Simulation summary

## Ga6Al2As5Sb3 (space group R3m)
r2SCAN results
formation energy: -0.34 eV/atom

## kesterite CdCu$_2$GeSe$_4$ (space group #82)
SG4 results
formation energy: -0.28 eV/atom

## MnNi2 (space group C2/m)
PET-OMat-S (machine-learned potential) results
formation energy: -0.07 eV/atom

## Pt$_2$CoW (space group #123)
PET-OMat-S (machine-learned potential) results
remark: not the ground state
formation energy: -0.07 eV/atom

## RuNb$_7$ (space group #139)
r²SCAN+SOC results
formation energy: -0.15 eV/atom

## Ag5Cu3 (space group Amm2)
PET-OMAD-S (machine-learned potential) results
formation energy: 0.06 eV/atom

## NiCo$_4$Ru$_3$ (space group #6)
SOGGA results
remark: doubtful: it includes the strain energy of another functional's geometry
formation energy: 0.15 eV/atom

## MoZrSi (space group #189)
r²SCAN+rVV10 results
formation energy: -0.68 eV/atom

## ZrPbLa$_2$O$_6$ (space group #146)
HSE06 results
formation energy: -3.06 eV/atom

## CdMg$_3$CsP$_3$ (space group #25)
mBEEF results
formation energy: -0.67 eV/atom

## TiZrSrBaO$_6$ (space group #99)
r2SCAN results
formation energy: -3.53 eV/atom

## stannite SnZnCu$_2$Se$_4$
r2SCAN results
formation energy: -0.47 eV/atom
expt.: SnZnCu2Se4 (I-4): formation enthalpy = -392 kJ/mol, or -0.5079 eV/atom (calorimetry of direct synthesis from the elements)